Simulation summary

1. Ir3Se2Te4 (C2/m), -1.5% uniaxial strain along [100]: r2SCAN average volume per atom 22.5 Å³ per atom
2. Ga2Se2Te (I4_1md), -1% biaxial strain in the (100) plane: MS2 average volume per atom 28.5 Å³ per atom [experimental value: unstrained Ga2Se2Te (I41md): volume = 28.26 Å³/atom (diffraction)]
3. C14H8N2Se3 (Pca2_1), at 2 GPa: r2SCAN+D3(BJ) average volume per atom 10.8 Å³ per atom [experimental value: C14H8N2Se3 (Pca21) at ambient pressure: volume = 12.67 Å³/atom (296 K, diffraction)]
4. YbI2 (Pnnm): PBEsol average volume per atom 38.7 Å³ per atom
5. Ge2H12B2N2 (P2_1/c): r2SCAN+rVV10 average volume per atom 9.4 Å³ per atom
6. CoPt4Ge3 (I4/mmm): PBEsol average volume per atom 14.8 Å³ per atom
7. MnFe5Ga4 (P4/mmm): PET-OMat-S (machine-learned potential) average volume per atom 11.8 Å³ per atom
8. PtZn7Cd (Fmm2): MACE-MPA-0 (machine-learned potential) average volume per atom 15.3 Å³ per atom
9. CuAl2AsSe2 (I-4m2): MS-B86bl average volume per atom 22.4 Å³ per atom
10. SrHgGeSe4 (Ama2): PET-OMat-S (machine-learned potential) average volume per atom 29.4 Å³ per atom [experimental value: volume = 27.61 Å³/atom (293 K, diffraction)]
11. FePtAuCu (I-4m2): vdW-DF2 average volume per atom 16.0 Å³ per atom
12. HgZn5Se2Te4 (P3m1): PBEsol average volume per atom 27.0 Å³ per atom